Computed values

Compound	Space group	System	Method	Result	lab value
Ru$_4$Rh$_5$	I4/mmm	-	rVV10	density of states within about 0.4 eV of the Fermi level 1.028 states/eV per atom	-
NiAu$_4$Cu$_2$	I4/mmm	-	vdW-DF-cx	density of states within about 0.4 eV of the Fermi level 0.488 states/eV per atom	-
Mo2V2S3Te5	P3m1	neutral Mo vacancy (site 1 of 2), 36-atom cell	SOGGA	density of states within about 0.4 eV of the Fermi level 0.572 states/eV per atom; spin polarisation near the Fermi level -11.70 %; net spin moment of the cell 4.887 μB; largest spin moment on one atom 0.884 μB	-
PdCuAsO	P4/nmm	neutral missing Pd atom, supercell size: 32 atoms	r2SCAN-L	density of states within about 0.4 eV of the Fermi level 0.441 states/eV per atom	-
Ta$_4$CuGa	I422	neutral missing Ta atom, supercell size: 24 atoms	PBEsol	density of states within about 0.4 eV of the Fermi level 0.782 states/eV per atom	-
FeB	Pnma	-	LDA	density of states within about 0.4 eV of the Fermi level 0.812 states/eV per atom; spin polarisation near the Fermi level -66.55 %; largest spin moment on one atom 1.161 μB	ordered moment 1.1 μB (for Fe, 4 K, magnetisation)
PdAu$_2$In	I$\bar{4}$m2	Mg-for-In substitution, 1 out of 8	r2SCAN	density of states within about 0.4 eV of the Fermi level 0.323 states/eV per atom	-
MgAuZn2	I4/mmm	Al substituting for Zn, 1 in 16	r2SCAN	density of states within about 0.4 eV of the Fermi level 0.235 states/eV per atom	-